Computed values

According to vdW-DF2, a sheet of MoReSe4 has a density of states within about 0.2 eV of the Fermi level of 0.543 states/eV per atom.
According to DFT-r2SCAN, MgSc2Ga2 (P4/mbm, tetragonal) ((001)-plane biaxial strain: +1.5%, cell clamped out of plane) has a density of states within about 0.2 eV of the Fermi level of 0.646 states/eV per atom.
At the DFT-r2SCAN level, SrTaNb2O6 (Amm2) (remark: doubtful: it includes the strain energy of another functional's geometry) shows an energy of formation of -2.50 eV per atom.
At the DFT-PBE level, MnRh2Cu2 (P4/mmm, tetragonal) shows a net moment of 0.00 μB per atom.
According to DFT-PBEsol, VRuNb2O8 (Immm) (remark: doubtful) has a density of states within about 0.4 eV of the Fermi level of 0.512 states/eV per atom, a spin polarisation near the Fermi level of 56.72 % and a largest spin moment on one atom of 1.095 μB.
At the PBE+D3(BJ) level, NbWS3Te (Pm) (-1% biaxial strain in the (001) plane) (remark: doubtful) shows a density of states within about 0.4 eV of the Fermi level of 0.528 states/eV per atom.
According to MACE-MPA-0 (machine-learned potential), FeCoNi2 (F-43m, cubic) (remark: without LO-TO splitting) has a top optical phonon of 230 cm⁻¹.
According to DFT-PBEsol, tetragonal LaOF (-3.6% [110] uniaxial strain, lateral dimensions fixed) has an energy relative to the unstrained cell of 15.27 meV/atom and a uniaxial stress, positive in tension of -8.364 GPa.
At the HSE06@PBE level, PbSbAsO6 (P312, trigonal) ((0001)-plane biaxial strain: +1%) shows a theoretical band gap of 2.99 eV.
According to DFT-PBEsol, Ni (-2.25% strain applied along the [110] axis) has a density of 9.474 g/cm³, a mean distance to the nearest neighbour of 2.395 Å, a shortest distance from Ni to its first shell of neighbours of 2.395 Å, a longest distance from Ni to its first shell of neighbours of 2.451 Å and a mean transverse strain of 0.623 %. In the lab, unstrained Ni (fc cubic, Fm-3m) shows a density of 8.91 g/cm³ (293 K).
At the DFT-r2SCAN level, Ru2O3 (C2/c, monoclinic) shows a density of states at the Fermi level of 0.186 states/eV per atom.
At the DFT-PBEsol level, ScInO3 (R3c, rhombohedral) shows a density of 5.657 g/cm³, a mean distance to the nearest neighbour of 2.074 Å, a lattice constant a of 5.410 Å, a lattice constant c of 14.44 Å and a mean distance from the In site to its 6 nearest neighbours of 2.200 Å.
At the PET-OMat-S+D3(BJ) (machine-learned potential) level, HfSSe (P2/m, monoclinic) ((100)-plane biaxial strain: +2.25%) (remark: without LO-TO splitting) shows a top optical phonon of 305 cm⁻¹.
According to PET-OMat-S (machine-learned potential), CsAgO (I4/mmm, tetragonal) has a volume of 28.3 Å³ per atom. When it is measured, the volume is 26.96 Å³/atom (diffraction).
At the DFT-PBE level, ordered Ta1.5Nb1.5Ge (R32, rhombohedral) shows a density of states within about 0.2 eV of the Fermi level of 1.246 states/eV per atom.
At the DFT-PBE level, WFe2B4 (Immm, orthorhombic) shows a net moment of 0.19 μB per atom.